First-principles data

## CsOs₂O₆ (space group Fd3̄m, No. 227)
optB86b-vdW results
longitudinal speed of sound: 5.78 km/s
transverse speed of sound: 3.36 km/s
Debye temperature: 452 K
lab value: Debye temperature = 232 K (β-pyrochlore)

## full-Heusler Ni₂ZrSn
r2SCAN+D3 results
longitudinal speed of sound: 5.22 km/s
transverse speed of sound: 2.53 km/s
Debye temperature: 338 K
lab value: Debye temperature = 318 K (calorimetric, low-temperature specific heat)

## AlB2-type CrB₂
GGA-PBE results
longitudinal speed of sound: 9.83 km/s
transverse speed of sound: 6.00 km/s
Debye temperature: 992 K
lab value: Debye temperature = 570 K (calorimetric, low temperature, acoustic modes only convention, low-temperature heat capacity)

## CeCo3B2 (space group P6/mmm)
rev-vdW-DF2 results
longitudinal speed of sound: 6.61 km/s
transverse speed of sound: 3.68 km/s
Debye temperature: 548 K
lab value: Debye temperature = 278 K (calorimetric, specific heat)